Cu$_{2}$O$_{4}$Sc (I4$_{1}$/a) | PBEsol | volume per atom 9.8 Å^3/atom
B$_{2}$Co$_{3}$Sm (P6/mmm), uniaxial strain ∥ [0001]: -3.6%, transverse dimensions constant | PBEsol | average DOS within approximately ±0.2 eV of the Fermi level 1.870 states/eV per atom | DOS spin polarization near E$_{F}$ 69.66 % | largest atomic spin magnetic moment 5.284 Bohr magnetons | strain energy per atom 11.86 meV atom⁻¹ | uniaxial tensile stress (negative in compression) -10.06 GPa
Au$_{2}$Co$_{5}$FeN$_{2}$ (I4/mmm) | PBEsol | ΔE$_{f}$ -0.08 eV atom⁻¹
ZrPtO4 (I41md) | MACE-MPA-0 (machine-learned potential) (remark: without LO-TO splitting) | maximum zone-center phonon frequency (no LO-TO splitting) 693 cm-1
Cu$_{2}$I$_{6}$LaNa (R$\bar{3}$) | PBEsol | mass density 4.674 g/cm^3 | mean NN distance 2.639 Å | lattice constant a 7.606 Å | c 22.35 Å | mean Cu-site bond distance (CN = 6) 3.463 Å
Sb$_{3}$SeY$_{4}$ (Pmm2) | r2SCAN | ΔE$_{f}$ -1.50 eV atom⁻¹
CrIr$_{3}$ (Pm$\bar{3}$m) | PBEsol | volume per atom 13.5 Å^3/atom
MgZn3SeTe3 (Amm2) | HSEsol | computed VBM–CBM gap 1.47 eV
GeNi$_{2}$Si$_{3}$Ti$_{4}$ (Amm2) | r2SCAN | average DOS within approximately ±0.2 eV of the Fermi level 0.546 states/eV per atom
As$_{4}$Ba$_{3}$Bi (Immm) | HSE06 | ΔE$_{f}$ -0.94 eV atom⁻¹
Cd$_{4}$La$_{3}$Zn$_{2}$ (C2/m) | SevenNet-0 (machine-learned potential) | volume per atom 26.0 Å^3/atom
Ga$_{2}$Pd$_{3}$SnSr$_{3}$ (Ima2) | r2SCAN | ΔE$_{f}$ -0.67 eV atom⁻¹
Bi2SnO5 (Cmc21) | r2SCAN | computed VBM–CBM gap 2.17 eV
Ga$_{4}$O$_{7}$Sn (Pc) | r2SCAN | average electron effective mass 0.67 m_e
Cd$_{5}$Hg$_{3}$S$_{7}$Se (P3m1), in the Hg$_{3}$Zn$_{5}$S$_{7}$Se lattice | HSE06 | computed minimum direct band gap 1.448 eV | harmonic mean of the directional hole effective masses 0.327 m_e
AgCuIn$_{2}$S$_{4}$ (P1) | r2SCAN | ΔE$_{f}$ -0.57 eV atom⁻¹
Zr3IrCoNiAl3 (P-6), +1.2% biaxial strain in the (0001) plane | r2SCAN | ε$_{⊥}$ (normal to the (0001) plane) -1.703 %
AgAu$_{4}$Ga (Cmmm) | HSE06 | bulk modulus K 125 GPa
CsFGeO$_{3}$Pb (P$\bar{6}$m2) | QSGW | computed minimum direct band gap 6.320 eV
InAl3P3As (P3m1), on the lattice of GaAl3P3As | HSE06 | c$_{33}$ 194.3 GPa | c$_{44}$ 34.48 GPa | Voigt-Reuss-Hill Poisson ratio ν$_{VRH}$ 0.317 | longitudinal wave velocity of the polycrystalline aggregate 6.680 km/s | transverse elastic wave velocity in the polycrystal 3.461 km/s | elastic Debye temperature θ$_{D}$ 418.1 K
CoHf$_{4}$Ru$_{3}$ (Pmmm), +1% biaxial strain parallel to (001) | MS0 | magnetic moment 0.16 μ_B/atom
FeNi$_{5}$ (P4/mmm), +3% biaxial (001) strain at constant perpendicular cell length | r2SCAN | magnetic moment 1.07 μ_B/atom
Sr2CoPd3Zn4 (P-4m2) | PET-OMat-S (machine-learned potential) | Hill shear modulus 19.12 GPa | isotropic Young's modulus in the Voigt–Reuss–Hill (VRH) scheme 52.57 GPa | c$_{11}$ 98.54 GPa | c$_{12}$ 43.76 GPa | c$_{13}$ 64.22 GPa | c$_{33}$ 92.16 GPa
AgAlSr (P$\bar{6}$2m) | PET-MAD-S 1.6 (machine-learned potential) | c$_{44}$ 34.35 GPa | Voigt-Reuss-Hill Poisson ratio ν$_{VRH}$ 0.277 | longitudinal wave velocity of the polycrystalline aggregate 3.952 km/s | transverse elastic wave velocity in the polycrystal 2.196 km/s | elastic Debye temperature θ$_{D}$ 248.8 K
CoCuNbW (Pmm2) | HSEsol | computed VBM–CBM gap 0.00 eV
tellurium disulfide (P6$_{3}$/mmc) | rev-vdW-DF2 | volume per atom 24.6 Å^3/atom
Co$_{3}$Mn (R$\bar{3}$m) | optB86b-vdW | average DOS within approximately ±0.4 eV of the Fermi level 1.859 states/eV per atom | DOS spin polarization near E$_{F}$ -12.57 % | largest atomic spin magnetic moment 2.587 Bohr magnetons; vs measured: Co0.75Mn0.25 (alloy, Fm-3m): ordered moment 0.6 μB (for Co, average moment)
BBrH$_{5}$P (Cmc2$_{1}$) | rev-vdW-DF2 | energy at which optical absorption first reaches 10 per micrometre 5.019 eV | optical reflectivity at a wavelength of 589 nm 9.336 % | refractive index at a wavelength of 589 nm 1.880 | k (589 nm) 0.000 | refractive index at a wavelength of 193 nm 2.560 | k (193 nm) 0.422
Au$_{5}$BiS$_{4}$ (P$\bar{1}$) | PBEsol | volume per atom 22.2 Å^3/atom
strontium aluminum niobate (P4/mmm) | HSE06 | lattice constant a 3.919 Å | c 7.790 Å | mass density 5.428 g/cm^3 | mean NN distance 2.080 Å | d$_{min}$(Nb–first shell) 1.942 Å | longest Nb–X distance (X = first-shell neighbor) 1.960 Å
MgSeSnTe (P6$_{3}$mc) | AK13 | harmonic mean of the directional hole effective masses 0.741 m_e
Ni$_{6}$Pd$_{2}$Ru (Immm) | PBEsol | volume per atom 11.8 Å^3/atom